Computed values

In3BN3P (P3m1), -2% biaxial strain in the (11-20) plane
functional: HSE06
calculated electronic band gap: 0.3 eV

Fe2AlB2 (Cmmm)
functional: HSE06
calculated electronic band gap: 0.0 eV
experiment: band gap = 0 eV (metallic, no gap)

rhombohedral Mo₄Se₃ (R3̄m)
functional: PBEsol+DMFT
calculated electronic band gap: 0.0 eV

ilmenite-type MgGeO₃ (R3̄), uniaxial strain ∥ [0001]: +0.5%
functional: r2SCAN
calculated electronic band gap: 4.8 eV
experiment: unstrained MgGeO3 (Pbca): optical gap = 5.68 eV (polycrystal, 295 K, diffuse reflectance)

monoclinic ZnAu₂Al (Cm)
functional: HISS+SOC
calculated electronic band gap: 0.0 eV

Ti3Ta3C2N4 (P3m1), on the lattice of Ti3V3C2N4
functional: optPBE-vdW
calculated electronic band gap: 0.0 eV

tetragonal Zr₂MnRh (P4/mmm)
functional: HSE06
calculated electronic band gap: 0.0 eV

RhPtNiAl3 (P3m1), -4.5% biaxial strain in the (0001) plane, other dimensions held
functional: r2SCAN
calculated electronic band gap: 0.0 eV